Simulation summary

Within optB88-vdW, HfAuAg2 (space group I4/mmm) is found to have a density of states within about 0.2 eV of the Fermi energy of 0.553 states/eV per atom and a ⟨vF⟩ of 4.603 10⁵ m/s. Within DFT (PBEsol), VMnAl (space group I4mm) is found to have a formation energy of -0.31 eV/atom. Within DFT-LDA, Cs2CaI2Cl2 (space group I4/mmm) (remark: doubtful: it includes the strain energy of another functional's geometry) is found to have a formation energy of -2.05 eV/atom. Within DFT (PBEsol), VNb4N5 (space group P-6m2) (remark: doubtful) is found to have a basal-plane ρe-ph at 300 K of 26.60 uOhm cm, a c-axis electron-phonon resistivity at 300 K of 57.46 uOhm cm, an electron-phonon coupling strength λ of 0.106 and a mean free path of electrons at 300 K of 18.04 nm. Zr4AgIn (space group P2/m) was studied in DFT (PBEsol), where its average volume per atom equals 20.9 Å^3/atom. MoVSe4 (space group P-6m2) was studied in BEEF-vdW, where its average volume per atom equals 22.4 Å^3/atom. Within r2SCAN meta-GGA, Ti2RhPtPb2 (space group P-6m2) (remark: without LO-TO splitting) is found to have a highest-frequency Γ mode without LO–TO splitting of 195 1/cm. Within MS-B86bl, KSe8 (space group I-4m2) (remark: doubtful: it relaxed to a cell whose proportions differ from the given one's by over 8%) is found to have a formation energy of -0.08 eV/atom. Ge3CO8 (space group P1) (at the lattice parameters of Si3CO8) was studied in MS-PBEl, where its calculated lowest direct band-gap energy E_dir equals 4.495 eV. Within r2SCAN meta-GGA, SiO2 (space group I-42d) (remark: without LO-TO splitting) is found to have a highest-frequency Γ mode without LO–TO splitting of 1130 1/cm. Experimentally, SiO2 (P42/mnm) has a highest zone-centre phonon of 966.2 cm⁻¹ (Raman). Within PET-OMat-S (machine-learned potential), Ni8Li3Cu (space group P-3m1) is found to have an elastic constant C44 of 39.39 GPa, a largest normal-mode wavenumber at the simulation cell's Brillouin-zone center of 557.1 1/cm, a mixing energy relative to Ni2Cu and Ni2Li in the P-3m1 structure of -20.70 meV per atom, a Poisson's ratio from the Hill-averaged bulk and shear moduli of 0.296, a longitudinal sound speed in the polycrystalline material of 5.420 km s⁻¹ and a transverse sound velocity vt of the polycrystalline aggregate of 2.917 km s⁻¹. Within HLE16, AgZn2AlO4 (space group I-42m) is found to have an electron band mass of 0.38 m_0. Within revTPSS, InTaO4 (space group Cmmm) is found to have a formation energy of -2.27 eV/atom. Ni5Au (space group P4/mmm) was studied in DFT (PBEsol), where its elastic constant C13 equals 185.5 GPa, its elastic constant C33 equals 243.4 GPa, its elastic constant C44 equals 114.8 GPa, its max. atomic spin moment ms equals 0.656 Bohr magnetons, its Poisson's ratio from the Hill-averaged bulk and shear moduli equals 0.336 and its longitudinal sound speed in the polycrystalline material equals 5.214 km s⁻¹. ordered Rb1.5K0.5Po (space group P-4m2) was studied in r2SCAN meta-GGA (remark: doubtful), where its hole conductivity effective mass (directional harmonic mean) equals 2.402 m_0. Within HISS, Rh2Ge (space group P-62m) is found to have a calculated band gap of 0.00 eV. LaRu2Ge2 (space group I4/mmm) was studied in r2SCAN meta-GGA, where its formation energy equals -0.74 eV/atom. Al3GaN2P2 (space group Cmm2) was studied in vdW-DF-cx, where its density of states within about 0.4 eV of the Fermi energy equals 0.140 states/eV per atom. Within r²SCAN+D4, Rb2SCl4I2 (space group I4/mmm) is found to have a lowest zone-center optical phonon frequency (negative if imaginary) of 23.25 1/cm. Within r²SCAN+SOC, PtIn2 (space group Fm-3m) (under uniaxial strain of +2.25% in the [110] direction) is found to have a density of states within about 0.2 eV of the Fermi energy of 0.371 states/eV per atom, a ⟨vF⟩ of 11.24 10⁵ m/s, an energy relative to the unstrained structure of 3.244 meV per atom and a tension-positive uniaxial stress of 2.150 GPa. Within MACE-MPA-0 (machine-learned potential), ReMn2Ga (space group Fm-3m) is found to have a lowest zone-center optical phonon frequency (negative if imaginary) of 163.0 1/cm. Within DFT (PBEsol), HfTi3Si2 (space group P-3m1) is found to have a G_VRH of 81.58 GPa, a Hill-averaged Young's modulus of 206.9 GPa, an elastic constant C11 of 271.4 GPa, an elastic constant C12 of 107.3 GPa, an elastic constant C13 of 89.79 GPa and an elastic constant C33 of 231.1 GPa. ZrSn3S8 (space group R-3m) was studied in BLYP, where its calculated lowest direct band-gap energy E_dir equals 0.398 eV. Within WC, AuF3 (space group P6322) is found to have a lowest zone-center optical phonon frequency (negative if imaginary) of 92.65 1/cm.